Simulation summary

- PbCdSe2 [#166]: PBEsol (remark: without LO-TO splitting) top optical phonon 152 cm-1
- beta-PbF2: PBE (remark: without LO-TO splitting) top optical phonon 238 cm-1; vs measured: highest zone-centre phonon 257 cm⁻¹ (300 K, Raman scattering)
- LiNbO2 [P63/mmc], at 4 GPa: PBEsol (remark: without LO-TO splitting) top optical phonon 720 cm-1
- YScN2 [P3m1]: PET-OMAD-S (machine-learned potential) (remark: without LO-TO splitting) top optical phonon 550 cm-1
- In3GaSb4 [#215]: PET-OMAD-S (machine-learned potential) (remark: without LO-TO splitting) top optical phonon 191 cm-1
- B2 RuAl [Pm-3m], +1.5% shear strain between [110] and [001]: PET-OMat-S (machine-learned potential) (remark: without LO-TO splitting) top optical phonon 316 cm-1
- wurtzite CdS [#186]: PBEsol (remark: without LO-TO splitting) top optical phonon 296 cm-1; vs measured: CdS (F-43m): highest zone-centre phonon 246 cm⁻¹ (film, 4.1 nm, 100 K, in situ resonant Raman)
- Li2O [#225]: rigid-ion Morse (force field) (remark: without LO-TO splitting) top optical phonon 561 cm-1; vs measured: highest zone-centre phonon 520 cm⁻¹ (antifluorite, powder, Raman spectroscopy)
- TiMoZrC [#186]: MACE-MPA-0 (machine-learned potential) (remark: without LO-TO splitting) top optical phonon 498 cm-1
- Nb2RuC [#194]: MACE-MPA-0 (machine-learned potential) (remark: without LO-TO splitting) top optical phonon 541 cm-1
- B2PSb [#160], (0001)-plane biaxial strain: +1%: rev-vdW-DF2 (remark: without LO-TO splitting) top optical phonon 739 cm-1
- fluorite-type NiSi2, P = 4 GPa: GFN1-xTB (tight binding) (remark: without LO-TO splitting) top optical phonon 220 cm-1
- gahnite (ZnAl2O4), [001] axis strained uniaxially by +1.6%: PBEsol (remark: without LO-TO splitting) top optical phonon 749 cm-1; vs measured: unstrained ZnAl2O4 (Fd-3m): highest zone-centre phonon 758 cm⁻¹ (single crystal, Raman)
- rock-salt NaCl [#225], (001)-plane biaxial strain: -0.75%: PBEsol (remark: doubtful; without LO-TO splitting) top optical phonon 182 cm-1; vs measured: NaCl (Fm-3m): highest zone-centre phonon 164 cm⁻¹ (film, far-infrared transmission)
- WVN [#129]: PET-OMAD-S (machine-learned potential) (remark: without LO-TO splitting) top optical phonon 575 cm-1
- NiSi3P4 [#121], (001)-plane biaxial strain: -1%: PBEsol (remark: without LO-TO splitting) top optical phonon 508 cm-1
- HfNbB2 [R-3m], on the lattice of HfNbC2: PBEsol (remark: without LO-TO splitting) top optical phonon 684 cm-1
- epsilon-TiH2, +1.12% [001]/[110] shear strain: r2SCAN (remark: without LO-TO splitting) top optical phonon 1411 cm-1
- CdZnTe2 [#156]: PBEsol (remark: without LO-TO splitting) top optical phonon 176 cm-1
- rock-salt LaTe [#225], (111)-plane biaxial strain: -4.5%: PBE (remark: without LO-TO splitting) top optical phonon 153 cm-1
- β-PbO2 [#136], P = 1.5 GPa: PBEsol (remark: without LO-TO splitting) top optical phonon 627 cm-1; vs measured: PbO2 (P42/mnm) at ambient pressure: highest zone-centre phonon 653 cm⁻¹ (Raman)
- NaSnSi [#129]: PBEsol (remark: without LO-TO splitting) top optical phonon 249 cm-1
- O3-NaRhO2, (0001)-plane biaxial strain: -4.5%: PBEsol (remark: without LO-TO splitting) top optical phonon 542 cm-1
- half-Heusler TiCoSb [#216], P = 8 GPa: PBEsol (remark: without LO-TO splitting) top optical phonon 288 cm-1; vs measured: TiCoSb (half-Heusler, F-43m) at ambient pressure: highest zone-centre phonon 264 cm⁻¹ (300 K, Raman spectroscopy)
- Ti2VCN2 [#139]: PBEsol (remark: without LO-TO splitting) top optical phonon 696 cm-1
- RuMo3N4 [#187]: PBEsol (remark: without LO-TO splitting) top optical phonon 604 cm-1
- chalcopyrite ZnGeAs2: PET-OMAD-S (machine-learned potential) (remark: without LO-TO splitting) top optical phonon 266 cm-1; vs measured: highest zone-centre phonon 276 cm⁻¹ (room-temperature micro-Raman)
- CdPd [P-6m2]: PBEsol (remark: without LO-TO splitting) top optical phonon 204 cm-1
- rock-salt LiBr [#225]: PBEsol (remark: without LO-TO splitting) top optical phonon 180 cm-1; vs measured: LiBr (Fm-3m): highest zone-centre phonon 171 cm⁻¹ (film, 295 K, far-infrared transmission minimum)
- Mo2Al3 [I4/mmm]: PET-OMAD-S (machine-learned potential) (remark: without LO-TO splitting) top optical phonon 374 cm-1
- TaMo2 [#139]: PET-OMAD-S (machine-learned potential) (remark: without LO-TO splitting) top optical phonon 266 cm-1
- cubic perovskite CsCaF3, P = 2 GPa: PBEsol (remark: without LO-TO splitting) top optical phonon 401 cm-1